Computed values

DFT (PBE) gives Li<sub>3</sub>Pd (Fm-3m) a mean atomic volume of 14.7 Å^3/atom. In the lab, it shows a volume of 14.80 Å³/atom (diffraction).